{"formula": "tetragonal F6NiRe", "sg": "I4/m, no. 87", "xc": "PBE+U", "largest atomic moment [μB]": 1.77, "magnetisation [T]": 0.00, "lead of parallel spins over the best other order [meV per magnetic atom]": -7}
{"formula": "Rb4ZrS4", "sg": "P-421c", "xc": "PBE", "density [g/cm³]": 2.88, "cohesive energy [eV/atom]": 3.76}
{"formula": "hexagonal F6KLuYb", "sg": "P-6, no. 174", "xc": "r2SCAN", "density [g/cm³]": 7.12, "energy above competing phases [meV/atom]": 26, "cohesive energy [eV/atom]": 5.34}
{"formula": "rhombohedral O4TaU", "sg": "R-3m, no. 166", "xc": "r²SCAN+U", "volume [Å³/atom]": 12.1}
{"formula": "triclinic Cl3OW", "sg": "P-1, no. 2", "xc": "r²SCAN+rVV10", "bulk modulus [GPa]": 20}
{"formula": "YCrO4", "sg": "I41/amd", "xc": "r²SCAN+U", "density [g/cm³]": 4.31, "energy above competing phases [meV/atom]": -28}
{"formula": "trigonal F6GaNi", "sg": "P312, no. 149", "xc": "r²SCAN+U", "volume [Å³/atom]": 10.7}
{"formula": "hexagonal Ba5CdSn3", "sg": "P6_3/mcm, no. 193", "xc": "r2SCAN", "density [g/cm³]": 5.26, "energy above competing phases [meV/atom]": 128, "cohesive energy [eV/atom]": 2.94, "states at Fermi level [per eV per atom]": 1.09}
{"formula": "orthorhombic Ni2P2Rb", "sg": "Cmcm, no. 63", "xc": "r²SCAN+rVV10", "formation energy [eV/atom]": -0.59}
{"formula": "monoclinic As7Cs3", "sg": "P2_1, no. 4", "xc": "HSE06", "theoretical least direct gap [eV]": 2.12}
{"formula": "orthorhombic BaSb4Sr2", "sg": "Cmmm, no. 65", "xc": "r2SCAN", "net magnetic moment [μB/atom]": 0.00}
{"formula": "LiMoCl4", "sg": "P2/m", "xc": "r²SCAN+rVV10", "largest atomic moment [μB]": 1.96, "magnetisation [T]": 0.00, "lead of parallel spins over the best other order [meV per magnetic atom]": -68}
{"formula": "tetragonal Na2O4TlV", "sg": "I-42m, no. 121", "xc": "r2SCAN", "volume [Å³/atom]": 15.4}
{"formula": "rhombohedral AgCl6Nb", "sg": "R3, no. 146", "xc": "HSE06", "theoretical least direct gap [eV]": 2.64}
{"formula": "tetragonal Nb2Ni9Ti", "sg": "I4/mmm, no. 139", "xc": "r2SCAN", "theoretical band gap [eV]": 0.00}
{"formula": "rutile HfO2", "sg": "P4_2/mnm, no. 136", "case": "treated as non-magnetic", "xc": "PBE", "volume [Å³/atom]": 12.8, "experiment": "HfO2 (P21/c): volume 11.53 Å³/atom (diffraction)"}
{"formula": "rhombohedral Li7MgN3", "sg": "R-3m, no. 166", "xc": "r2SCAN", "volume [Å³/atom]": 8.9}
{"formula": "monoclinic B4Lu2MgO10", "sg": "P2_1/c, no. 14", "xc": "G0W0 from r²SCAN", "least direct gap by G0W0 from r2SCAN [eV]": 8.29, "excess of the least direct gap over the band gap by G0W0 from r2SCAN [eV]": 0.00}
{"formula": "Li2Ag5F12", "sg": "P-1", "xc": "r2SCAN", "formation energy [eV/atom]": -1.66}
{"formula": "orthorhombic Li5N3Si", "sg": "Imm2, no. 44", "xc": "r2SCAN", "theoretical least direct gap [eV]": 2.92}
{"formula": "cubic HfOS", "sg": "P2_13, no. 198", "xc": "HSE06", "theoretical least direct gap [eV]": 4.78}
{"formula": "monoclinic Ag2SnTe4Tl2", "sg": "P2/c, no. 13", "xc": "r²SCAN+rVV10", "volume [Å³/atom]": 31.7}
{"formula": "orthorhombic BiO4Re", "sg": "Cmcm, no. 63", "xc": "PBE", "net magnetic moment [μB/atom]": 0.00}
{"formula": "monoclinic Mn3O6Tl", "sg": "C2/m, no. 12", "xc": "r²SCAN+rVV10", "net magnetic moment [μB/atom]": 0.00}
{"formula": "orthorhombic CuGeO3", "xc": "r²SCAN+rVV10", "theoretical least direct gap [eV]": 1.96, "experiment": "CuGeO3 (dehydrated dioptase type, R-3): band gap 3.47 eV (powder, 300 K, UV-VIS reflectance)"}
{"formula": "hexagonal Fe2Mo3N6", "sg": "P6_322, no. 182", "xc": "r2SCAN", "formation energy [eV/atom]": -0.42}
{"formula": "orthorhombic AlFe8Rh3", "sg": "Imm2, no. 44", "xc": "r2SCAN", "energy above competing phases [meV/atom]": 36, "cohesive energy [eV/atom]": 5.04, "states at Fermi level [per eV per atom]": 0.40}
{"formula": "ZrSi2", "sg": "Cmcm", "xc": "r2SCAN", "bulk modulus [GPa]": 130}
{"formula": "orthorhombic B5CoTaV", "sg": "Cmcm, no. 63", "case": "compare: mixture", "xc": "BEEF-vdW against the same mixture", "energy in BEEF-vdW above the mixture of its competing phases [meV per atom]": 44}
{"formula": "trigonal Ac3K2Se6Tl", "sg": "P-3m1, no. 164", "xc": "r²SCAN+rVV10", "volume [Å³/atom]": 33.9}
{"formula": "K2MnTiBr6", "sg": "Pmc21", "xc": "r²SCAN+U+rVV10", "density [g/cm³]": 3.67, "energy above competing phases [meV/atom]": 21}
{"formula": "hexagonal B4NbTi", "sg": "P6/mmm, no. 191", "xc": "r2SCAN", "formation energy [eV/atom]": -0.95}